Calculated properties

| Compound | Space group | Case | Method | Result | observed |
|---|---|---|---|---|---|
| TlCoIO6 | P312 | - | r2SCAN+U | volume 12.3 Å³/atom | - |
| YCo3 | R-3m | - | DFT (r2SCAN) | D_calc 7.51 g/cc; energy relative to competing phases 42 meV atom⁻¹; energy of cohesion 4.66 eV atom⁻¹; density of states at the Fermi level 0.88 per eV per atom | - |
| HfFe2Si2 | I4/mmm | spin polarisation off | DFT (r2SCAN) | D_calc 8.62 g/cc; energy of cohesion 5.44 eV atom⁻¹; density of states at the Fermi level 0.488 per eV per atom | - |
| AgAl3Te5 | C222_1 | - | hybrid DFT (HSE06) | calculated Eg^dir 1.51 eV | - |
| CaTaF7 | Pmmn | - | hybrid DFT (HSE06) | calculated energy gap 7.76 eV | - |
| KCuThS3 | Cmcm | - | hybrid DFT (HSE06) | calculated energy gap 2.99 eV | optical gap = 2.95 eV (at an unstated temperature, by optical spectroscopy) |
| Li8Mn2ON4 | I4/m | - | r2SCAN+rVV10 | volume 8.7 Å³/atom | - |
| Li2AlMoO4 | P2/c | transition: Néel | r2SCAN+U linear response, Monte Carlo | linear-response Néel temperature TN 608 K | - |
| K2Tl8Se5 | C2 | - | r2SCAN+rVV10 | compression modulus 20 GPa | - |
| Li3YI6 | R-3 | - | r2SCAN+rVV10 | formation energy -1.45 eV atom⁻¹ | - |
| NiVO3 | C2/m | - | DFT (r2SCAN) | volume 9.9 Å³/atom | - |
| CaMnTc2O6 | Pmn2_1 | - | r2SCAN+U | maximum atomic magnetic moment μ_max 4.20 Bohr magnetons; saturation magnetization 0.00 T; energy advantage of parallel spin alignment over the best alternative arrangement -166 meV per magnetic atom | - |
| La3Rh10Ge5 | P-62m | spin polarisation off | DFT (r2SCAN) | D_calc 9.51 g/cc; energy of cohesion 5.52 eV atom⁻¹; density of states at the Fermi level 0.62 per eV per atom | - |
| Na2CaSb2 | P4_2/mnm | - | r2SCAN+rVV10 | volume 29.4 Å³/atom | - |
| Co2BiTe | P-6m2 | double counting: fixed, kelvin: 600 | PBEsol+DMFT at 600 K with a fixed double counting, paramagnetic | Eg (DMFT, paramagnetic) 0.0 eV; DFT+DMFT mass enhancement factor 2.1; γ_DMFT per f.u. 32.4 mJ/(mol K²); largest screened local moment along one axis from paramagnetic DMFT 0.7 Bohr magnetons; largest instantaneous local magnetic moment along one axis from DMFT 1.53 Bohr magnetons | - |
| V-phase Ti4Ni4Si7 | - | - | DFT (r2SCAN) | D_calc 5.39 g/cc; energy relative to competing phases -12 meV atom⁻¹; energy of cohesion 5.39 eV atom⁻¹; density of states at the Fermi level 0.51 per eV per atom | - |